Computed values

MnFe3PtNi (Pmm2) was studied in DFT (PBEsol) (remark: doubtful), where its V/N equals 11.7 Å³/atom.

Fe8Pd3Pt2Ni3 (Amm2) was studied in DFT (PBEsol), where its V/N equals 12.4 Å³/atom.

Within r2SCAN meta-GGA, WPS5 (C2/c) is found to have a V/N of 21.7 Å³/atom.

C6H16I2N2Pd (C2/c) (at 1 GPa) was studied in rVV10, where its V/N equals 10.1 Å³/atom. In experiments on C6H16I2N2Pd (C2/c) at ambient pressure, the volume is 10.84 Å³/atom (100 K, diffraction).